DFT results

r2SCAN meta-GGA gives NaHfZrTe3 in R3m a ΔE_f of -1.0 eV per atom.

r2SCAN, from the Fermi surface predicts that D0a NbNi3 has an average plasma frequency of 3.45 eV.

r2SCAN meta-GGA gives rock-salt NbC in Fm-3m a ΔE_f of -0.6 eV per atom. In experiments on it, the formation enthalpy is -33.6 kcal/mol, or -0.729 eV/atom (cubic).

r2SCAN+rVV10 predicts that Tl2PoI6 in Fm-3m, #225 has a theoretical Kane parameter E_p for the transition across the lowest direct bandgap of 2.82 eV and a theoretical absorption onset relative to the band gap of 0.42 eV.

r2SCAN+rVV10 predicts that ThBeSi in P63/mmc, #194 has an atomic volume of 19 A^3/atom.

r2SCAN meta-GGA predicts that Li7TaO6 in R3 has an isotopically pure average lattice thermal conductivity at 300 K (r2SCAN, BTE) of 3.70 W/m·K and a proportion of heat-carrying phonon scattering due to four-phonon interactions in an r2SCAN BTE calculation at 300 K of 11 %.

Boltzmann equation in PET-MAD, on a structure that the potential relaxed and DFT didn't gives CsBaI3 in Pnma, #62 (temperature: 300) an average phonon thermal conductivity at 300 K from Boltzmann transport with an ML potential of 0.38 W/m·K, a lattice thermal conductivity (LTC) along the highest-LTC direction, MLFF-based BTE, 300 K of 0.41 W/m·K, a Boltzmann-transport lattice thermal conductivity κ_l along the poorest-conducting direction at 300 K from a machine-learned force field of 0.36 W/m·K, an anisotropy factor κ_lat(max)/κ_lat(min) at T = 300 K from the BTE with MLIP force constants of 1.16, an average isotopically pure lattice thermal conductivity at 300 K (BTE, machine-learning potential) of 0.38 W/m·K and an average phonon linewidth-to-frequency ratio at 300 K from the Boltzmann transport equation with a machine-learned interatomic potential of 4.7 %.

r2SCAN meta-GGA predicts that Y2O2(C2O4) in C2/m, #12 has a net magnetization of 0.0 μB/atom.

DFT-LDA gives YIr in Pm-3m, #221 an atomic volume of 19 A^3/atom. In experiments on YIr (Pm-3m), the volume is 19.65 Å³/atom (diffraction).

r2SCAN meta-GGA gives Fe2Se3 (ferric selenide) in Imm2, #44 an atomic volume of 24 A^3/atom.

r2SCAN+rVV10 gives ZnTe (zinc telluride) in P6422, #181 a net magnetization of 0.0 μB/atom.

r2SCAN meta-GGA gives Ba3AsBr3 in P2/m, #10 a ΔE_f of -2.1 eV per atom.

r2SCAN meta-GGA predicts that UZr3C4 in I4/mmm has a ΔE_f of -0.8 eV per atom.

r2SCAN meta-GGA predicts that ThGe2N4 in I-4 has a ΔE_f of -0.7 eV per atom.

r2SCAN meta-GGA predicts that Sb5Te4 in C2/m has a ΔE_f of -0.1 eV per atom.

r2SCAN+rVV10 predicts that Nb3AsTe3 in P63/m, #176 has a maximum plasma frequency of 2.22 eV and a ratio of the largest to the intermediate principal plasma frequency of 1.7.

r2SCAN meta-GGA predicts that RbHSeO3 in P-1, #2 has an atomic volume of 16 A^3/atom.

r2SCAN's bands with HSE06's correction to the gap (with spin-orbit coupling) gives half-Heusler ScRhTe (temperature: 300, carriers: electrons, doping: 19) a theoretical band gap with SOC of 0.93 eV.

r2SCAN+D4 gives (NS2)(AsF6) (dithionitronium hexafluoroarsenate) in C2/m, #12 a ΔE_f of -1.5 eV per atom. Measurements on (NS2)(AsF6) (phase not stated) find a formation enthalpy of -1413.8 kJ/mol (298 K, fluorine reaction calorimetry).

r2SCAN meta-GGA gives Sr2Mg2Rh in P4/nmm, #129 an atomic volume of 35 A^3/atom.

r2SCAN meta-GGA predicts that Sc2SnTe in P-6m2, #187 has a phonon-limited resistivity at 300 K along the most conductive direction (r2SCAN) of 27.39 uOhm cm, a r2SCAN electrical resistivity anisotropy ratio (max/min) of 1.82, a r2SCAN electron-phonon resistivity at 77 K in the Ziman approximation of 4.46 uOhm cm, a temperature coefficient of resistivity (TCR) due to electron-phonon scattering at 300 K, calculated with r2SCAN of 0.37 % per K, a Drude relaxation time at 300 K (r2SCAN) of 26.4 fs and a ħω_p (r²SCAN) of 2.40 eV.

DD-r2SCANH with spin-orbit coupling gives LiSbO3 in C2/m an E_g^dir − E_g (DD-r2SCANH) of 0.11 eV.

r2SCAN meta-GGA gives Sc3PdC4 in Immm, #71 a hyperbolic bandwidth of 0.23 eV, a chroma in the L*a*b* color space of 12, a L* of 73, an a* (redness/greenness) of -1, a b* of 12 and a minimum plasma energy over polarizations of 1.84 eV.

r2SCAN meta-GGA gives bastnäsite-type yttrium carbonate fluoride a theoretical density of 4.44 g/cc, an energy relative to the most stable decomposition products of -25 meV/atom and a cohesive energy (E_coh) of 6.44 eV per atom.

r2SCAN meta-GGA predicts that NaBa2BrO6 in Fm-3m, #225 has a ΔE_f of -1.6 eV per atom.

HSE06 hybrid DFT gives TaNCl2 in Imm2, #44 a theoretical minimum direct energy gap of 1.31 eV.

GGA-PBEsol predicts that BaInSn4 in P6/mmm (wavelength: 800, thickness: 10) has a b* of 1, a chroma in the L*a*b* color space of 1, an α_sol (flat surface) of 26 %, a visible light transmission (VLT) at 10 nm film thickness of 17 %, a hyperbolic bandwidth of 0.00 eV and a reflectance difference between polarizations at 800 nm of 30 points.

Boltzmann transport in two models of scattering (r2SCAN's bands fitted to HSE06's, with spin-orbit coupling) gives Ti3Se2S4 in C2/m, #12 (temperature: 600, bands: hse06, doping: 21) a two-signed Seebeck coefficient at 600 K of 0 μV K⁻¹.

r2SCAN+rVV10 gives La4Ac in Cmcm an atomic volume of 38 A^3/atom.

r2SCAN meta-GGA gives LaAgGeS4 in Ama2, #40 an atomic volume of 23 A^3/atom.

the Bethe-Salpeter equation (on r2SCAN's bands) predicts that Cs3KHBr5 in P63/m has a lowest singlet exciton binding energy from the Bethe–Salpeter equation of 0.949 eV, a first bright exciton energy above S_1 of 2 meV, an offset above S_1 of the lowest singlet exciton that is not optically dark of 2 meV, a total oscillator strength per unit volume of the lowest-energy bright exciton of 3.96 per nm³, a polarization-maximized oscillator strength of the lowest bright excitonic transition of 11.9 per nm³ and an exciton singlet–triplet splitting of 925.6 meV.

r2SCAN+rVV10 gives yellow-phase cesium tin triiodide in Pnma, #62 a ΔE_f of -1.1 eV per atom.